formula, symmetry, measured, functional, remark, result
potassium iridium selenide KIrSe2, "P-3m1, #164", -, PBEsol0, -, bulk modulus 69 GPa
intermetallic Zn2Al, "C2/m, #12", -, PET-OMAD-S (machine-learned potential), doubtful: it relaxed to a cell whose proportions differ from the given one's by over 8%, energy of formation 0.02 eV/atom
RbAg2YCl6, R-3, -, evGW@r2SCAN, -, calculated smallest direct gap 6.520 eV
Hf3SeS2, Cmcm, -, LDA, doubtful: it includes the strain energy of another functional's geometry, energy of mixing from HfSe and HfS in the P63/mmc structure 18.48 meV/atom
Mo2B, P-31m, Mo2B (I4/mcm): formation enthalpy = -25.5 kcal/mol (298 K), r²SCAN, -, energy of formation -0.13 eV/atom
In, Cmcm, In (I4/mmm): plasma energy = 10.9 eV (unrestricted Drude plus two-Lorentz fit), N12, -, "density of states within about 0.4 eV of the Fermi level 0.468 states/eV per atom; Drude plasma energy (mean over directions) 10.16 eV; resistivity times mean free path, ρλ (mean over directions) 7.271 10⁻¹⁶ Ω m²"
PtCu3, I4/mmm, -, r²SCAN, -, density 12.77 g/cm³; mean distance to the nearest neighbour 2.592 Å; lattice constant a 3.721 Å; lattice constant c 14.49 Å; shortest distance from Pt to another atom 2.594 Å
Cu3Sc3SeS5, P31m, -, PBEsol, -, density 3.793 g/cm³; mean distance to the nearest neighbour 2.343 Å; lattice constant a 6.892 Å; lattice constant c 6.011 Å; mean distance from the Sc site to its 4 nearest neighbours 2.458 Å